Compound  Symmetry  System  Functional  Computed energy gap [eV]  measured
ScYGaN$_{3}$  P3m1, #156  -  GW (G0W0 from PBE)  1.6  -
Cu  Fm-3m  +1.5% biaxial strain in the (110) plane  GGA-PBE  0.0  unstrained Cu (Fm-3m): band gap 0 eV (a metal, no gap)
SnZrSe$_{4}$  -  2D slab  RPBE+SOC  0.0  -
SiSn  I-4m2  -  revPBE  0.0  -